Computed values

crystal; symmetry; theory; result; lab value
monoclinic LiCdCoF6; C2/c; r2SCAN+U shifted to the HSE06 gap; "refractive index at 589 nm (at 45° from a) 1.57; refractive index at 589 nm (at 45° from c) 1.60; refractive index at 589 nm (along b) 1.61"; -
hexagonal Zr2PdAl3; P6_3/mmc; r²SCAN; volume 17.3 Å³/atom; -
tetragonal Sc2HfZn3; P4/mmm; r²SCAN; "field gradient Vzz (Sc) -0.81 ×10²¹ V/m²; field gradient's asymmetry (Sc) 0.00; quadrupole coupling size (Sc) 4.30 MHz; highest NQR line (Sc) 0.922 MHz; field gradient Vzz (Hf) 7.17 ×10²¹ V/m²; field gradient's asymmetry (Hf) 0.00"; -
monoclinic Rb2Pd2NpSe4; C2/m; r2SCAN+rVV10; net moment 0.00 μB/atom; -
orthorhombic BaTiS3; Pnma; r²SCAN; volume 22.4 Å³/atom; BaTiS3 (P63/mmc): volume = 22.92 Å³/atom (diffraction)
CrSb(SeO3)4; P21/c; r2SCAN+U; "energy above hull 0.0 meV/atom; density 4.36 g/cm³; formation energy with spin-orbit coupling -1.232 eV/atom"; -
orthorhombic ordered Mg0.75Cd0.25O; Cmmm; r²SCAN; "electrons per atom (filled shells, Cd 4d) 9.9; band centre from the valence band top (filled shells, Cd 4d) -6.64 eV; electrons per atom (filled shells, O 2p) 5.5; band centre from the valence band top (filled shells, O 2p) -2.24 eV"; -
orthorhombic Mg14NbZn; Amm2; r²SCAN; states at the Fermi level 0.39 per eV per atom; -